DFT results

monoclinic Mg4Ca3Si4 (space group Pm) by r2SCAN -> computed band-gap energy 0.00 eV
monoclinic BiTlO2 (space group P2/c) by DD-r²SCANH with spin-orbit coupling -> computed band-gap energy 2.49 eV
NbCo2Ni (space group P4/mmm) by r2SCAN -> computed band-gap energy 0.00 eV
ilmenite-type SnZnO3 (space group R-3) by HSE06 -> computed band-gap energy 3.40 eV; vs expt.: optical gap 3.7 eV (at an unstated temperature, by optical absorption)
rhombohedral Al2KRbGe2 (space group R3m) by r2SCAN -> computed band-gap energy 0.00 eV
trigonal NaGeSiH (space group P3m1) by r2SCAN -> computed band-gap energy 1.46 eV
cubic Rh2BeO4 (space group Fd-3m) by r2SCAN -> computed band-gap energy 1.37 eV
hexagonal Tl4CdPt3Cs2 (space group P6/mmm) by r2SCAN -> computed band-gap energy 0.00 eV
alpha-SnPbF4 by r2SCAN -> computed band-gap energy 3.83 eV; vs expt.: SnPbF4 (fluorite, Fm-3m): band gap 3.5 eV (quenched to room temperature)
Hf3Cu3Sn3Sb (space group R3c) by HSE06 -> computed band-gap energy 0.00 eV
orthorhombic InNbTe2O8 (space group Pca21) by HSE06 -> computed band-gap energy 3.97 eV
cubic RaKAs (space group F-43m) by HSE06 -> computed band-gap energy 1.10 eV
rhombohedral Sc2CCl2 (space group R3m) by r²SCAN+rVV10 -> computed band-gap energy 1.01 eV
monoclinic LuErCl6 (space group C2) by HSE06 (remark: 4f levels left out) -> computed band-gap energy 6.10 eV
orthorhombic W2O5Cl2 (space group Fmm2) by HSE06 -> computed band-gap energy 3.21 eV
Na2HfO3 (space group C2/m) by GW (G₀W₀@r²SCAN) -> computed band-gap energy 7.33 eV
BaNiSn3 (space group I4mm) by r2SCAN -> computed band-gap energy 0.00 eV
trigonal ZrZn2ON2 (space group P3m1) by HSE06+D3 -> computed band-gap energy 2.17 eV
hexagonal ZnBaSiO4 (space group P63) by r2SCAN -> computed band-gap energy 4.17 eV
monoclinic BiCa2I (space group C2/m) by HSE06 -> computed band-gap energy 1.58 eV
orthorhombic Zn3Cs2S4 (space group Ibam) by PBEsol -> computed band-gap energy 2.83 eV
rhombohedral LaOF (space group R-3m) by r2SCAN -> computed band-gap energy 4.67 eV
triclinic LiSi5BO12 (space group P1) by DD-r²SCANH -> computed band-gap energy 10.22 eV
orthorhombic SnLi6Ge2O9 (space group Cmc21) by r2SCAN -> computed band-gap energy 3.70 eV
MnCu2Be (space group P4/mmm) by r2SCAN -> computed band-gap energy 0.00 eV
RbOH (space group Pnma) by DD-r²SCANH with spin-orbit coupling -> computed band-gap energy 7.63 eV
tetragonal CdMgSiSe4 (space group I-4) by GW (G₀W₀@r²SCAN) -> computed band-gap energy 3.35 eV
rock salt BaO by evGW0 -> computed band-gap energy 4.06 eV; vs expt.: band gap 4.0 eV (rocksalt)
tetragonal BiIrLi (space group P4/nmm) by r²SCAN+rVV10 -> computed band-gap energy 0.00 eV
K2Au2ZrTe4 (space group C2) by HSE06 -> computed band-gap energy 1.61 eV
trigonal Sm2O3 (space group P-3m1) by HSE06 (remark: 4f levels left out) -> computed band-gap energy 5.48 eV; vs expt.: Sm2O3 (cubic, Ia-3): band gap 5.0 eV
Li3NpO5 (space group C2/m) by r²SCAN+rVV10 -> computed band-gap energy 1.13 eV